Calculated properties

Q: What does OFR2 give for InAl3N2As2 (space group Cm) (at 3 GPa)?
A: The average volume per atom is 16 Å³/atom.

Q: What does PBEsol give for Ti2NbCo6Ni3 (space group R3m) (-1% biaxial strain in the (11-20) plane)?
A: The average volume per atom is 11 Å³/atom.

Task: estimate the PBEsol result for Cd₃SSe₂ (space group P3m1).
Answer: average volume per atom 27 Å³/atom

Q: What does r2SCAN give for CHf₂In MAX phase?
A: The average volume per atom is 18 Å³/atom.

As measured, O2Zr (P21/c) has a volume of 11.88 Å³/atom (diffraction).
Task: estimate the MACE-MPA-0 (machine-learned potential) result for orthorhombic-I O₂Zr (space group Pbca).
Answer: average volume per atom 12 Å³/atom

Task: estimate the PET-OMAD-S (machine-learned potential) result for MgTa₈ (space group I4/mmm).
Answer: average volume per atom 18 Å³/atom

As measured, C20H16Br2 (P-1) at ambient pressure has a volume of 10.60 Å³/atom (133 K, diffraction).
Q: What does PET-OMat-S+D3(BJ) (machine-learned potential) give for C20H16Br2 (space group P-1) (at 3 GPa)?
A: The average volume per atom is 9 Å³/atom.

Q: What does HSE06 give for ordered Cd₀.₃₇₅Hg₀.₁₂₅Zn₀.₅S (space group R3m)?
A: The average volume per atom is 23 Å³/atom.